{"formula": "SiSe₂", "sg": "#180", "experimental value": "SiSe2 (Ibam): volume 28.25 Å³/atom (diffraction)", "xc": "PBEsol", "volume [Å³ per atom]": 31.4}
{"formula": "AlB₂As₃", "sg": "#38", "xc": "rVV10", "volume [Å³ per atom]": 21.5}
{"formula": "fcc Fe", "sg": "#225", "experimental value": "volume 11.89 Å³/atom (diffraction)", "xc": "PBEsol", "remark": "not the ground state; doubtful", "volume [Å³ per atom]": 9.8}
{"formula": "BaSrTi₂O₆", "sg": "#8", "xc": "rigid-ion Morse (force field)", "remark": "doubtful", "volume [Å³ per atom]": 12.4}
{"formula": "WCu5", "sg": "P6322", "xc": "PBEsol", "volume [Å³ per atom]": 12.2}
{"formula": "MoSeTe", "sg": "#164", "case": "under biaxial strain of +3% in the (0001) plane", "xc": "PET-OMAD-S+D3(BJ) (machine-learned potential)", "volume [Å³ per atom]": 21.6}
{"formula": "ordered Zr₀.₅Ti₀.₅Si", "sg": "#26", "case": "+2% axial strain in the [001] direction", "xc": "r²SCAN", "volume [Å³ per atom]": 16.5}
{"formula": "MgAg₆Cl₈", "sg": "#225", "case": "under biaxial strain of +0.8% in the (110) plane", "xc": "PET-OMAD-S (machine-learned potential)", "volume [Å³ per atom]": 21.4}
{"formula": "NiAs-type CrSb", "experimental value": "volume 19.88 Å³/atom (diffraction)", "xc": "PBE", "volume [Å³ per atom]": 20.6}
{"formula": "AlSb", "sg": "Pmmn", "case": "+1.6% biaxial strain in the (100) plane", "experimental value": "unstrained AlSb (F-43m): volume 28.86 Å³/atom (diffraction)", "xc": "r²SCAN", "remark": "doubtful", "volume [Å³ per atom]": 23.9}
{"formula": "Sn₃Ge₄Si₅", "sg": "#156", "case": "under biaxial strain of -0.5% in the (0001) plane", "xc": "GFN1-xTB (tight binding)", "volume [Å³ per atom]": 25.2}
{"formula": "Sb₃AsSe₃", "sg": "#160", "case": "+2.4% axial strain in the [11̄00] direction", "xc": "r²SCAN+rVV10", "volume [Å³ per atom]": 31.7}
{"formula": "CsCl-type CoAl", "xc": "optB86b-vdW", "volume [Å³ per atom]": 11.4}
{"formula": "ordered GaAs₀.₂Sb₀.₈", "sg": "#44", "case": "-0.75% axial strain in the [100] direction", "xc": "PBE", "volume [Å³ per atom]": 28.6}
{"formula": "ordered Ga₀.₂Al₀.₈As", "sg": "#8", "case": "-2% axial strain in the [001] direction", "xc": "GFN1-xTB (tight binding)", "volume [Å³ per atom]": 21.9}
{"formula": "β-Ga2O3", "sg": "C2/m", "experimental value": "volume 10.44 Å³/atom (273 K, diffraction)", "xc": "revPBE", "volume [Å³ per atom]": 11.5}